Calculated properties

Ga2SSe2 in R3m, rhombohedral was studied in r2SCAN+D3(BJ), where its density ρ equals 5.296 g/cm^3, its average distance from each atom to its closest neighbor equals 2.478 Å, its a-axis lattice constant equals 3.640 Å, its unit-cell edge length c equals 27.00 Å and its average distance from the Ga site to its 6 nearest neighbors equals 2.583 Å.
Within DFT (r2SCAN), PbSnMo6 in Pm-3, cubic (+1.5% biaxial strain in the (001) plane) is found to have a density ρ of 10.88 g/cm^3, an average distance from each atom to its closest neighbor of 2.616 Å, a minimum first-shell distance around Sn of 2.846 Å, a largest Sn–ligand distance in the first coordination shell of 2.894 Å and a perpendicular strain ε⊥ along the (001) normal of -1.010 %.
Be2GeSiAs4 in Fmm2, orthorhombic was studied in hybrid DFT (HSE06), where its density ρ equals 4.521 g/cm^3 and its average distance from each atom to its closest neighbor equals 2.284 Å.
Within DFT (r2SCAN), Ga2RhO6 in Pnnm, orthorhombic is found to have a density ρ of 5.881 g/cm^3, an average distance from each atom to its closest neighbor of 1.922 Å, an a-axis lattice constant of 4.473 Å, a b-axis length of 5.090 Å, a unit-cell edge length c of 8.392 Å and an average distance from the Rh site to its 6 nearest neighbors of 1.925 Å.
LuLiCs2I6 in P4/mmm, tetragonal (P4/mmm order with 33% unlike pairs) was studied in hybrid DFT (HSE06), where its density ρ equals 4.442 g/cm^3 and its average distance from each atom to its closest neighbor equals 3.147 Å.
Ga4PdCa in Cmcm, orthorhombic was studied in DFT (r2SCAN), where its density ρ equals 6.383 g/cm^3, its average distance from each atom to its closest neighbor equals 2.624 Å, its a-axis lattice constant equals 4.261 Å, its b-axis length equals 15.48 Å, its unit-cell edge length c equals 6.711 Å and its average distance from the Ga site to its first coordination shell equals 2.894 Å.
Within DFT (PBEsol), Pb5Se4Te in P-6m2 is found to have a density ρ of 6.758 g/cm^3, an average distance from each atom to its closest neighbor of 3.008 Å, an a-axis lattice constant of 5.210 Å and a unit-cell edge length c of 30.94 Å.
Within DFT (PBEsol), GeSi2 in P3m1, trigonal is found to have a density ρ of 3.419 g/cm^3, an average distance from each atom to its closest neighbor of 2.368 Å, an a-axis lattice constant of 3.894 Å, a unit-cell edge length c of 19.06 Å and an average distance from the Ge site to its 4 nearest neighbors of 2.398 Å.
Ag2B2SSe3 in C2 (C2 order with 33% unlike pairs) was studied in hybrid DFT (HSE06), where its density ρ equals 5.769 g/cm^3, its average distance from each atom to its closest neighbor equals 2.164 Å, its a-axis lattice constant equals 10.69 Å, its b-axis length equals 5.599 Å, its unit-cell edge length c equals 10.69 Å and its angle between the a and c axes of the conventional cell equals 114.3 deg.
Nb2Co3Mo in R-3m was studied in DFT (r2SCAN), where its density ρ equals 9.357 g/cm^3, its average distance from each atom to its closest neighbor equals 2.548 Å, its a-axis lattice constant equals 4.909 Å, its unit-cell edge length c equals 11.70 Å and its average distance from the Co site to its 6 nearest neighbors equals 2.440 Å.
In7Pd3 in Im-3m, cubic (+2.4% uniaxial strain along [001]) was studied in DFT (r2SCAN), where its density ρ equals 8.561 g/cm^3, its average distance from each atom to its closest neighbor equals 2.795 Å, its minimum first-shell distance around Pd equals 2.774 Å, its largest Pd–ligand distance in the first coordination shell equals 2.969 Å and its average lateral strain equals -0.620 %.
Within DFT (r2SCAN), MgCdNi4Ga2 in Cmmm is found to have a density ρ of 8.202 g/cm^3, an average distance from each atom to its closest neighbor of 2.550 Å, an a-axis lattice constant of 5.861 Å, a b-axis length of 5.863 Å, a unit-cell edge length c of 6.021 Å and an average distance from the Ni site to its 12 nearest neighbors of 2.685 Å.
Within DFT (PBEsol), SnHgLi2SSe3 in Cm, monoclinic is found to have a density ρ of 5.004 g/cm^3, an a-axis lattice constant of 8.232 Å, a b-axis length of 8.327 Å, a unit-cell edge length c of 7.127 Å, an angle between the a and c axes of the conventional cell of 125.1 deg and an average distance from the Li site to its 4 nearest neighbors of 2.492 Å.
Within DFT (r2SCAN), InB3As4 in Cm, monoclinic is found to have a density ρ of 4.105 g/cm^3, an average distance from each atom to its closest neighbor of 2.045 Å, an a-axis lattice constant of 9.006 Å, a b-axis length of 3.365 Å, a unit-cell edge length c of 12.63 Å and an angle between the a and c axes of the conventional cell of 109.2 deg.
Within DFT (r2SCAN), Ni4Pd3Mn in Immm, orthorhombic is found to have a density ρ of 9.889 g/cm^3, an average distance from each atom to its closest neighbor of 2.535 Å, an a-axis lattice constant of 3.645 Å, a b-axis length of 3.745 Å, a unit-cell edge length c of 14.98 Å and an average distance from the Ni site to its 12 nearest neighbors of 2.595 Å.
Within DFT (PBEsol), HfSiS in P4/nmm, tetragonal is found to have a density ρ of 8.128 g/cm^3, an average distance from each atom to its closest neighbor of 2.580 Å, an a-axis lattice constant of 3.506 Å, a unit-cell edge length c of 7.934 Å and an average distance from the S site to its 4 nearest neighbors of 2.630 Å. Experiment gives HfSiS (P4/nmm) a = 3.52, c = 8 Å (tetragonal PbFCl type).
Within DFT (PBEsol), TaRu2Al6 in Fmmm is found to have a density ρ of 6.846 g/cm^3, an average distance from each atom to its closest neighbor of 2.611 Å, an a-axis lattice constant of 4.541 Å, a b-axis length of 8.599 Å, a unit-cell edge length c of 13.54 Å and an average distance from the Ta site to its 14 nearest neighbors of 2.857 Å.
Within DFT (r2SCAN), ZnHg2Mg2Te5 in R3m, rhombohedral (R3m order with 12% unlike pairs) is found to have a density ρ of 5.730 g/cm^3, an average distance from each atom to its closest neighbor of 2.767 Å, an a-axis lattice constant of 4.556 Å and a unit-cell edge length c of 111.5 Å.
Within DFT (r2SCAN), Ba3La6CoIr2 in P-31m is found to have a density ρ of 5.939 g/cm^3, an average distance from each atom to its closest neighbor of 3.171 Å, an a-axis lattice constant of 7.358 Å, a unit-cell edge length c of 10.07 Å and an average distance from the Ir site to its 6 nearest neighbors of 2.878 Å.
Within DFT (PBEsol), CrTa2Hf3N6 in P3m1, trigonal is found to have a density ρ of 13.52 g/cm^3, an average distance from each atom to its closest neighbor of 2.174 Å, an a-axis lattice constant of 3.020 Å, a unit-cell edge length c of 16.07 Å and an average distance from the Cr site to its 6 nearest neighbors of 2.126 Å.
Al6CoCu4Fe in Amm2, orthorhombic was studied in DFT (PBEsol), where its density ρ equals 5.963 g/cm^3, its average distance from each atom to its closest neighbor equals 2.469 Å, its a-axis lattice constant equals 5.703 Å, its b-axis length equals 4.127 Å, its unit-cell edge length c equals 12.56 Å and its average distance from the Cu site to its first coordination shell equals 2.677 Å.
CdTi2Br4 in C2/m, monoclinic was studied in r2SCAN+rVV10, where its density ρ equals 4.517 g/cm^3, its average distance from each atom to its closest neighbor equals 2.710 Å, its a-axis lattice constant equals 18.65 Å, its b-axis length equals 3.380 Å, its unit-cell edge length c equals 6.157 Å and its angle between the a and c axes of the conventional cell equals 90.85 deg.
Within DFT (r2SCAN), Pb3Pt2 in P-3m1, trigonal is found to have a density ρ of 13.71 g/cm^3, an average distance from each atom to its closest neighbor of 2.846 Å, an a-axis lattice constant of 4.627 Å, a unit-cell edge length c of 6.606 Å and an average distance from the Pb site to its first coordination shell of 3.196 Å.
GaNi5As in P4/mmm, tetragonal was studied in DFT (r2SCAN), where its density ρ equals 8.732 g/cm^3, its average distance from each atom to its closest neighbor equals 2.371 Å, its a-axis lattice constant equals 3.628 Å, its unit-cell edge length c equals 6.330 Å and its average distance from the Ga site to its 12 nearest neighbors equals 2.520 Å.